compound  symmetry  case  functional  remark  volume per atom [Å^3/atom]  measured
Pb₃STe₂  I4/mmm, no. 139  -  r²SCAN  -  32.3  -
GaBN2  R3m  at 20 GPa  r²SCAN  -  8.1  -
CuPt-ordered InGaSb₂  -  -0.75% biaxial strain in the (0001) plane  GGA-PBEsol  -  31.3  -
beta-CuCl  -  -  GFN1-xTB (tight binding)  -  20.9  volume = 21.25 Å³/atom (diffraction)
SnZnS₂  Pm, no. 6  +2% uniaxial strain along [100]  r2SCAN+rVV10  -  25.8  -
RbAuSe  Cmcm  -  PET-OMat-S (machine-learned potential)  doubtful: it relaxed to a cell whose proportions differ from the given one's by over 8%  35.8  volume = 31.76 Å³/atom (diffraction)
monoclinic InGaO3  C2/m  at 10 GPa  PET-OMat-S+D3(BJ) (machine-learned potential)  -  11.8  InGaO3 (P63/mmc) at ambient pressure: volume = 11.42 Å³/atom (diffraction)
D022 TaAl3  I4/mmm  -  DFT-LDA  -  15.3  volume = 15.75 Å³/atom (293 K, diffraction)
Ga6P5As  Pmm2  +1.6% biaxial strain in the (100) plane  GGA-PBE  -  21.8  -
TiSiC₂  P3m1, no. 156  -  GGA-PBEsol  -  11.6  -
Hf₂TiIrSi₄  Pm, no. 6  -  PET-OMAD-S (machine-learned potential)  -  15.3  -
Sc₄InB₂N₇  Cm, no. 8  -  GGA-PBE  -  11.8  -
Nb₅MoC₃N₃  P3m1, no. 156  +1.5% biaxial strain in the (0001) plane  r²SCAN  -  11.0  -
zinc-blende SiGe  -  -  GFN1-xTB (tight binding)  -  23.1  -
ZrW₂MoS₈  P6̄m2, no. 187  -  PBE+D3(BJ)  -  18.3  -
CdMgTe₂  P4/mmm, no. 123  -  GGA-PBE  -  28.1  -